PtSbSr (No. 187) / r²SCAN / volume 27.0 Å³/atom
Mg7Zn3O10 (Pmmm) / derived from a search for surface states (r²SCAN) (remark: may differ on a face or cut of like energy) / share of the crystal's semilocal gap that the face keeps 88 %
Bi2Sb2Sr5 (No. 64) / HSE06 / calculated least direct gap 0.76 eV / calculated band gap with spin-orbit coupling 0.15 eV
Zn2AuAlS4 (R-3m), (10-17) surface / r²SCAN / surface energy 0.55 J/m2
calcium ferrite-type magnesium aluminium oxide (No. 62) / HSEsol / calculated least direct gap 7.32 eV / density 4.03 g/cm³ / energy above competing phases 83 meV/atom; vs expt.: MgAl2O4 (spinel): density 3.6 g/cm³ (polycrystal, true density of electrofused product, pores excluded)
YZrRh2 (Fm-3m) / r²SCAN / volume 18.7 Å³/atom
ZrSn2S6 (P-31m) / DD-r²SCANH with spin-orbit coupling / excess of the least direct gap over the band gap by DD-r2SCANH 0.23 eV
B4C4Li2Mg (No. 13), gap: HSE06 / the Bethe-Salpeter equation (on r²SCAN's bands) / binding energy of the lowest singlet exciton by the Bethe-Salpeter equation 0.098 eV / height of the first bright exciton above the lowest singlet 75 meV / separation of the lowest singlet from the first that isn't dark 75 meV / height of the lowest singlet exciton above the lowest triplet 2.9 meV
La3SmNi4 (Pm), (100) surface, no spin / r²SCAN / surface energy 0.95 J/m2
AlLiSe3SiTe (No. 1) / r²SCAN+rVV10 / shear modulus 18 GPa / Young's modulus 45 GPa
Ba2O5Y2 (No. 46) / r²SCAN / volume 18.6 Å³/atom
GeO6SiTi (No. 150), F_i center / the study of a defect (r²SCAN, against HSE06's band edges) / defect's formation energy in mid-gap, under the growth that favours it 4.40 eV / mid-gap cost of interstitial F from its element 1.71 eV
N20Ti19 (No. 2) / r²SCAN / volume 9.6 Å³/atom
tetragonal zinc diphosphide / HSE06 / calculated band gap 2.14 eV; vs expt.: band gap 2.1 eV (single crystal, indirect gap)
CaSn3F12 (C2/m) / r²SCAN / density 3.51 g/cm³ / cohesive energy 4.35 eV/atom
Hg3Ra5Sb (No. 65) / r²SCAN+D4 / exfoliation energy 33.4 meV/Å² / exfoliation energy without the dispersion term 28.0 meV/Å²
BaGaO3ScSnSr (No. 57), (011) surface / r²SCAN / work function 2.56 eV
Zr5Sn4O15 (P-1) / r²SCAN / density 6.08 g/cm³ / energy above competing phases 58 meV/atom / cohesive energy 6.37 eV/atom
Co3MnSi6 (No. 164) / r²SCAN / formation energy -0.36 eV/atom
NOSr4 (No. 10) / r²SCAN / formation energy -1.27 eV/atom
VW4Ge2Si (I4/mcm), (321) surface / r²SCAN / surface energy 2.10 J/m2
Ga3GeTe2 (No. 160) / r²SCAN+rVV10 / formation energy -0.21 eV/atom
Cs2MnSe2 (P2/m) / r²SCAN+rVV10 / density 3.77 g/cm³ / energy above competing phases 45 meV/atom / cohesive energy 3.36 eV/atom
Bi2Cd3I12 (P-31m), Tl on Cd's site / the study of a defect (r²SCAN+rVV10, along one configuration coordinate) / width of the defect's emission band at half its height, at 300 K 0.35 eV / defect's Huang-Rhys factor 33.6
CuCrO4 (cupric chromate) (No. 74), (001) surface / r²SCAN+U / ionization energy 8.40 eV
Al2La3Se7 (No. 143) / HSE06 / calculated least direct gap 1.98 eV / calculated band gap with spin-orbit coupling 1.97 eV
KMo6S12 (No. 2), (001) surface, slab: large / RPBE / adsorption energy of H by RPBE -0.05 eV / adsorption energy of OH by RPBE 1.12 eV / adsorption energy of H less that of OH by RPBE -1.17 eV
BeF4Sn (No. 146), scheme: MBD-FI, parts: layers / HSE06+TS (on r²SCAN+rVV10's structures) / exfoliation energy in HSE06+TS 75.4 meV/Å²
O6ScY3 (No. 148) / PBE0 / calculated band gap 6.95 eV
C4Sc4Zr (No. 87) / r²SCAN (remark: the magnetic order is undecided) / largest atomic moment 0.10 μB / magnetisation 0.07 T / size of the spin polarisation at Fermi level 14 %
Cd4S5Zn (No. 160) / r²SCAN+rVV10 / formation energy -0.80 eV/atom
K2Pb2Te3 (No. 15) / r²SCAN+rVV10 / volume 38.7 Å³/atom